Calculated properties

CHGNet 0.3.0 (machine-learned potential) gives InGa3O6 [Cm] (+1.2% biaxial strain in the (100) plane) a V/N of 11.9 Å³ per atom.
r²SCAN gives monoclinic indium digermanate (under 1.5 GPa) a distance from indium to the furthest atom in its first coordination sphere of 2.225 Å and a relative volume change of -1.023 %.
LDA predicts that zinc silicon nitride (ZnSiN2) [No. 166] has a harmonic average of the effective mass of holes over crystal directions of 0.663 mₑ.
GFN1-xTB (tight binding) gives 6H-SiC [P63mc] (remark: without LO-TO splitting) a highest Γ-point phonon frequency of 773 cm⁻¹. When SiC (3C (zinc blende), F-43m) is measured, the highest zone-centre phonon is 797.5 cm⁻¹ (292 K, FTIR reflectance).